compound, space group, case, method, remark, result, expt.
Ba2AgP, R3m, -, PET-MAD-S 1.6+D3(BJ) (machine-learned potential), -, lowest optical phonon at the zone centre (negative if imaginary) 64.87 cm⁻¹; mean lattice thermal conductivity at 300 K 1.112 W/(m K); lattice thermal conductivity across the c axis at 300 K 1.100 W/(m K); lattice thermal conductivity along the c axis at 300 K 1.136 W/(m K); mean lattice thermal conductivity at 300 K with a single isotope of each element 1.114 W/(m K), -
Nb2Pd, I4/mcm, -0.8% biaxial strain in the (001) plane, DFT-PBEsol, -, lowest optical phonon at the zone centre (negative if imaginary) 85.33 cm⁻¹, -
Ti2AuB2, Cmmm, -, HISS+SOC, -, density of states within about 0.2 eV of the Fermi level 0.237 states/eV per atom, -
rock salt BaTe, Fm-3m, -, LDA (VWN), -, theoretical band gap 1.53 eV, -
PN2F5, P1, -, OFR2, doubtful, mean electron mass 2.49 electron masses, -
VRuPtAu, Pmmm, -1.5% (100) biaxial strain, r2SCAN+D3(BJ)-ATM, doubtful, net moment 0.08 μB per atom, -
W8Hg, I4/mmm, +3.6% [001] uniaxial strain, HISS, -, "density of states within about 0.2 eV of the Fermi level 0.529 states/eV per atom; energy relative to the unstrained cell 23.55 meV/atom; uniaxial stress, positive in tension 12.64 GPa", -
YTe, P4/nmm, on the lattice of ScTe, DFT-r2SCAN, -, "resistivity times mean free path, ρλ (in the basal plane) 14.67 10⁻¹⁶ Ω m²; resistivity times mean free path, ρλ (along c) 53.50 10⁻¹⁶ Ω m²", -
CaF2, Fm-3m, -, DFT (LDA), -, volume 12.6 Å³ per atom, "volume = 13.59 Å³/atom (298 K, diffraction)"
Sc3In2AlN6, Amm2, -, DFT-r2SCAN, -, volume 11.4 Å³ per atom, -
Na2YKI5Br, P1, -, PET-OMat-S (machine-learned potential), -, bulk modulus 8 GPa, -
zinc blende GaSb, F-43m, under 3 GPa pressure, DFT-HSE06, -, theoretical band gap 1.06 eV, "GaSb (zinc-blende, F-43m) at ambient pressure: band gap = 0.68 eV (direct)"
TiTaNb2Mo4, R-3m, -, r2SCAN+rVV10, -, theoretical band gap 0.00 eV, -
Al2InGaTe2SeS, Cm, -, PET-OMat-S+D3(BJ) (machine-learned potential), -, shear modulus (Hill average) 13.87 GPa; Young's modulus (Hill average) 35.48 GPa; highest zone-centre vibration of the computed cell 372.1 cm⁻¹; energy of mixing from In3GaTe2SeS and Al3GaTe2SeS in the Cm structure -8.824 meV/atom; Poisson's ratio (Hill average) 0.279, -
ZnYGaSn, Pmmm, -, DFT (LDA), doubtful, mean Fermi velocity 6.453 10⁵ m/s, -
Li2GeSe3, Cc, -, DFT-r2SCAN, without LO-TO splitting, top optical phonon 379 cm⁻¹, -